Computed values

Crystal & Symmetry & Case & Method & Remark & Result & observed \\
\hline
Fe2ScSr3O9 & P-3m1 & - & r2SCAN meta-GGA & - & cell parameter a 5.488 Å; unit-cell parameter c 6.738 Å & - \\
Zn3AgBa2 & Fmmm & cadmium atom occupying a silver lattice site, substitution level 1/4 & DFT-LDA & - & D(E) averaged from about 0.4 eV below to about 0.4 eV above EF 0.642 states/eV per atom & - \\
Mn4MoV & F-43m & neutral vanadium-on-molybdenum antisite defect, 24-atom supercell & HSEsol & - & D(E) averaged from about 0.4 eV below to about 0.4 eV above EF 0.783 states/eV per atom & - \\
Janus SnSSe & P3m1 & sheet, 5 layers & HSE06@PBE & - & calculated E_gap 0.89 eV & SnSSe (alloy, P-3m1): band gap 1.59 eV (nanostructure, diffuse reflectance) \\
AlIn3N3P(010) & Cm & 7.1 Å thin film & r2SCAN meta-GGA & - & valence band maximum below the vacuum level 4.47 eV & - \\
Nb2Ti3C4 & C2/m & - & r2SCAN meta-GGA & - & cell parameter a 10.22 Å; cell parameter along the b axis 3.110 Å; unit-cell parameter c 7.551 Å & - \\
Ti2La2SiO9 & C2/m & manganese atom occupying a titanium lattice site (site 1 of 2), substitution level 1/4 & HSE06 hybrid DFT & - & calculated widest DOS gap near the Fermi level EF 3.679 eV; calculated occupied-unoccupied gap 3.679 eV; total spin moment ms of the cell 3 μB; maximum local spin moment 2.700 μB & - \\
La3Zn2Sn2 & Immm & - & MACE-MPA-0 (machine-learned potential) & - & softest optical mode frequency at q = 0 (negative if unstable) 38.51 cm^-1 & - \\
Mg2Si & P4/nmm & neutral vacant silicon site, 24-atom cell, Mg-rich growth conditions & DFT (PBEsol) & - & E_f 0.80 eV & - \\
BiGaCo2Nb2 & I-42d & neutral vacant gallium site, 24-atom simulation cell, with respect to the elemental phases & MACE-MPA-0+D3(BJ) (machine-learned potential) & - & E_f 4.31 eV & - \\
PdPt6V & P4/mmm & neutral vacant platinum site (next to 8 Pt and 4 V), 32-atom simulation cell, with respect to the elemental phases & DFT (PBEsol) & - & E_f 1.49 eV & - \\
Mg2GeO4(001) & Fddd & 8.1 Å thin film & HISS & doubtful: it includes the strain energy of another functional's geometry & specific surface energy 1.20 J/m² & - \\
ZnPt5 & P4/mmm & - & vdW-DF-cx & - & D(E) averaged from about 0.2 eV below to about 0.2 eV above EF 1.272 states/eV per atom & - \\
RuKO3(010) & P21/c & 8.2 Å thin film & BEEF-vdW & doubtful & conduction band minimum below the vacuum level 3.82 eV & - \\
SbSI & C2/m & arsenic atom occupying a sulfur lattice site, substitution level 1/12 & HSE06+D3(BJ) & doubtful: it includes the strain energy of another functional's geometry & substitution energy 1.96 eV & - \\
La3Pd & Cmcm & neutral Pd-on-La antisite (15-fold site), 24-atom cell & HSE06 hybrid DFT & - & D(E) averaged from about 0.4 eV below to about 0.4 eV above EF 1.055 states/eV per atom & - \\
Zr2O & Pnnm & (010) surface, 8.5 Å film & HSE06 hybrid DFT & doubtful: it includes the strain energy of another functional's geometry & specific surface energy 2.62 J/m² & - \\
Co & Fm-3m & - & DFT (PBEsol) & - & net magnetic moment μ 1.61 μ_B/atom & saturation moment per atom 1.7 μB (close-packed cubic) \\
Mo4V3 & R-3 & iron atom occupying a molybdenum lattice site (next to 2 Mo and 6 V), substitution level 1/16 & SevenNet-l3i5 (machine-learned potential) & - & substitution energy 0.06 eV & - \\
Co4B3 & C2/c & neutral Co-on-B antisite (9-fold site), 42-atom cell, B-rich & DFT (PBEsol) & - & E_f 4.13 eV & - \\
Cu3Pt2(001) & P42/m & 7.6 Å thin film & r²SCAN+SOC & - & specific surface energy 1.93 J/m² & - \\
Sn4Au4Cu3Ag(010) & C2/m & 13.1 Å thin film & HISS & - & calculated E_gap 0.00 eV & - \\
chalcopyrite CdGeP2 & I-42d & Ta substituting for Ge, 1 in 8 & DFT (PBEsol) & doubtful & calculated widest DOS gap near the Fermi level EF 0.627 eV & undoped CdGeP2 (I-42d): band gap 1.72 eV \\
CdLi2SiS4 & I-4 & - & r2SCAN meta-GGA & - & mean atomic volume 20.8 Å3/atom & - \\